Simulation summary

hexagonal GaPtSr in P-6m2, (11-20)-oriented surface, 6.5 Å thin film / r2SCAN / E<sub>vac</sub> − E<sub>F</sub> 3.23 eV
tetragonal GaNbZr in P4/nmm, (100)-oriented surface, 3.8 Å thin film / PBEsol+DMFT / calculated electronic band gap 0.00 eV
PtPd6Au2 in C2/m, (100) surface, 8.3 Å film / SCAN+rVV10 / electronic density of states near the Fermi level (within about 0.2 eV) 1.577 states/eV per atom
D03 triiron aluminide / HSE12s / electronic density of states near the Fermi level (within about 0.4 eV) 0.296 states/eV per atom / spin polarization ratio near the Fermi energy -28.31 % / max. atomic spin moment m<sub>s</sub> 3.381 Bohr magnetons; vs experiment: ordered moment 2.14 μB (D03, for Fe, the other Fe site, not Fe1)
rhombohedral Sn<sub>3</sub>AgAu<sub>3</sub> in R-3, Cd at the Ag position, substitution level 1/4 / SCAN+rVV10 / electronic density of states near the Fermi level (within about 0.4 eV) 0.344 states/eV per atom
ScRuSi in P-62m, (10-10) surface, 17.8 Å film / PBEsol / electronic density of states near the Fermi level (within about 0.2 eV) 0.436 states/eV per atom
tetragonal In<sub>3</sub>AuPd<sub>12</sub> in P4/mmm, neutral Pd vacancy (site 5 of 5), cell size N<sub>atoms</sub> = 32 / r2SCAN+SOC / electronic density of states near the Fermi level (within about 0.4 eV) 0.722 states/eV per atom
rhombohedral InCsBr<sub>3</sub> in R-3, (10-10)-oriented surface, 4.7 Å thin film / HISS / ionization potential 5.99 eV
tetragonal AuPt<sub>6</sub>W in P4/mmm, Cu at the Au position, substitution level 1/4 / r2SCAN / lattice constant a 3.965 Å / unit-cell parameter c 7.822 Å / average nearest-neighbor distance at the 12-coordinate dopant site 2.791 Å / relative change in volume per atom -1.066 %
Sc6CoNiIn4 in I4/mmm / PBEsol / E<sub>f</sub> -0.48 eV/atom
orthorhombic CdPb<sub>2</sub>S<sub>3</sub> in Cmcm, (001)-oriented surface, 8.7 Å thin film / HSE12 / calculated lowest direct band-gap energy E<sub>dir</sub> 2.034 eV
α-WB in I41/amd / BEEF-vdW / calculated electronic band gap 0.00 eV; vs experiment: band gap 0 eV (a metal, no gap)
Fe3Co3Ni in I4mm, (110) surface, 3.5 Å film / PET-OMat-S (machine-learned potential) / surface energy σ 2.48 J m-2
FrScSe2 in P63/mmc, (11-20) surface, 8.0 Å film / HSE06 / electron affinity (EA) 1.70 eV
monoclinic TaOCl<sub>2</sub>Br in C2/m, Te at the Cl position (2-fold site), substitution level 1/12 / rVV10 / ΔE<sub>sub</sub> 2.92 eV
FePt4Pd4 in I4/mmm, (110) surface, 17.4 Å film / EAM (force field) / surface energy σ 1.76 J m-2
rock-salt KCl in Fm-3m, O substituting for Cl, 25% O / LDA / calculated widest DOS gap near the Fermi level E<sub>F</sub> 3.029 eV / calculated E<sub>LUMO</sub> − E<sub>HOMO</sub> 0.000 eV; vs experiment: undoped KCl (rock-salt, Fm-3m): band gap 8.5 eV (approximate)
tetragonal PdCoZr<sub>4</sub> in P4/mcc, (101)-oriented surface, 8.2 Å thin film / HSE12 / electronic density of states near the Fermi level (within about 0.2 eV) 0.562 states/eV per atom
tetragonal Au<sub>3</sub>MgBa<sub>2</sub>Ge<sub>4</sub> in P-4m2, Si at the Ge position (site 1 of 3), substitution level 1/16 / r2SCAN / electronic density of states near the Fermi level (within about 0.4 eV) 0.354 states/eV per atom
TlGeSbBr6 in P312 / PBEsol / bulk modulus K 16 GPa
monoclinic GaCd<sub>2</sub>LiSe<sub>3</sub>S in Cm / MACE-MPA-0 (machine-learned potential) / bulk modulus K 38 GPa
TaW3N4 in P-6m2, (11-20) surface, 4.3 Å film / r2SCAN / E<sub>vac</sub> − E<sub>F</sub> 4.12 eV
NaHSe in Ama2, P substituting for Se, 1 in 16 / PBEsol / total magnetic moment per cell 1 Bohr magnetons
orthorhombic AuScBaS<sub>3</sub> in Cmcm, neutral interstitial S, 36-atom cell, chemical potentials of the pure elements / mBEEF (remark: doubtful: it includes the strain energy of another functional's geometry) / E<sub>f</sub> 2.08 eV
rhombohedral IrY<sub>6</sub>O<sub>12</sub> in R-3 / r2SCAN50 (remark: doubtful) / calculated widest DOS gap near the Fermi level E<sub>F</sub> 5.701 eV
trigonal Pt<sub>5</sub>S<sub>4</sub>Se<sub>5</sub>Te in P3m1 / HSE06+D3(BJ) / electronic density of states near the Fermi level (within about 0.4 eV) 0.134 states/eV per atom
NiAl12 in Im-3, (001) surface, 3.7 Å film / HSE12s (remark: doubtful: it includes the strain energy of another functional's geometry) / surface energy σ 1.00 J m-2
AlB3PAs3 in Pm / LDA / electronic density of states near the Fermi level (within about 0.4 eV) 0.040 states/eV per atom
monoclinic Sn<sub>6</sub>AuNi<sub>3</sub> in C2/m / PBEsol / volume per atom 19.6 Å^3/atom
rhombohedral Cs<sub>3</sub>SbTe<sub>3</sub> in R3m / PBEsol / electron band mass 0.43 m_e
AcBr2I in Cmcm / r2SCAN+SOC (remark: doubtful: it includes the strain energy of another functional's geometry) / E<sub>f</sub> -2.34 eV/atom
Co3Zn in R-3m, (11-20) surface, 3.8 Å film / PBEsol / net magnetic moment μ 1.24 μB/atom